First-principles data

## CuIn2AsTe2 (I-4m2)
r²SCAN+rVV10 results
net spin moment: 0.00 μB per atom

## Tl4SeI2 (No. 55)
r²SCAN+rVV10 results
net spin moment: 0.00 μB per atom

## Sr2Sb2O7 (Imma)
r2SCAN meta-GGA results
net spin moment: 0.00 μB per atom

## Cu3SbTe4 (No. 121)
r2SCAN meta-GGA results
net spin moment: 0.00 μB per atom

## Fe2NiB (No. 82)
r2SCAN meta-GGA results
net spin moment: 1.38 μB per atom

## W2As3 (No. 12)
r2SCAN meta-GGA results
net spin moment: 0.00 μB per atom

## Ga2SiS (No. 122)
r²SCAN+rVV10 results
net spin moment: 0.00 μB per atom

## Ge2Te3 (No. 12)
r²SCAN+rVV10 results
net spin moment: 0.00 μB per atom

## Nb3Fe5Co3Al (No. 156)
r2SCAN meta-GGA results
net spin moment: 1.16 μB per atom

## Mn4FeGe3 (No. 162)
r2SCAN meta-GGA results
net spin moment: 1.88 μB per atom
measured: Mn0.8Fe0.2Ge0.6 (alloy, P63/mcm): saturation moment per atom 1.312 μB (Sucksmith balance)

## ZB InP
r2SCAN meta-GGA results
net spin moment: 0.00 μB per atom

## V2B (No. 140)
r2SCAN meta-GGA results
net spin moment: 0.00 μB per atom

## GeSi2O6 (No. 5)
r2SCAN meta-GGA results
net spin moment: 0.00 μB per atom

## Li2(BF4)F (No. 141)
r²SCAN+rVV10 results
net spin moment: 0.00 μB per atom

## LaRhTe (No. 194)
r²SCANh results
net spin moment: 0.00 μB per atom

## LaCoNiAs2 (No. 129)
r2SCAN meta-GGA results
net spin moment: 0.00 μB per atom